| crystal | symmetry | case | theory | remark | result | observed |
|---|---|---|---|---|---|---|
| TiMo$_2$ | P2$_1$/m | (010) surface plane, 11.0 Å slab | DFT (PBEsol) | - | work function 4.56 eV | - |
| α-plumbous fluoride | - | (001) surface plane, 7.6 Å slab | r2SCAN meta-GGA | - | surface energy 0.26 J/m2 | - |
| ordered In$_{0.25}$Ga$_{0.75}$As$_{0.75}$Sb$_{0.25}$ | Cm | - | PET-OMAD-S (machine-learned potential) | - | lowest optical phonon at the zone centre (negative if imaginary) 44.00 cm⁻¹ | - |
| MgSiO3 | C2/m | - | SevenNet-0+D3(BJ) (machine-learned potential) | - | lowest optical phonon at the zone centre (negative if imaginary) 142.8 cm⁻¹ | - |
| InGaAlBSb$_4$ | Cm | (010) surface plane, 8.5 Å slab | r2SCAN meta-GGA | - | ionization potential 5.00 eV | - |
| Cs$_2$Se$_3$ | Cmc2$_1$ | - | PET-MAD-S 1.6 (machine-learned potential) | - | volume 38.9 Å³/atom | volume 37.86 Å³/atom (diffraction) |
| matlockite (PbFCl) | - | In$_{\mathrm{Pb}}$ center, biaxial ε$_∥$ = -1.5% on (001), 12.5% In | mBJ | - | computed gap between filled and empty levels 2.010 eV | - |
| AgReO4 | I41/a | (001) surface, 5.8 Å film | PBE0@PBE | - | computed smallest direct gap 4.650 eV | - |
| silver chromium diselenide | R3m | (11$\bar{2}$0) surface plane, 5.6 Å slab | SevenNet-l3i5 (machine-learned potential) | - | surface energy 0.41 J/m2 | - |
| FeCoTe2 | Imm2, #44 | (100) surface plane, 7.9 Å thick layer | RPBE | doubtful | magnetic moment 0.42 μB/atom | - |
| ZrPt$_3$Se$_8$ | - | sheet | DFT (PBEsol) | - | formation energy -0.52 eV/atom | - |
| Sc$_5$InN$_6$ | P2/m | O$_{\mathrm{N}}$ center (site 3 of 4), 1 out of 12 | MACE-MPA-0+D3(BJ) (machine-learned potential) | - | substitution energy -2.98 eV | - |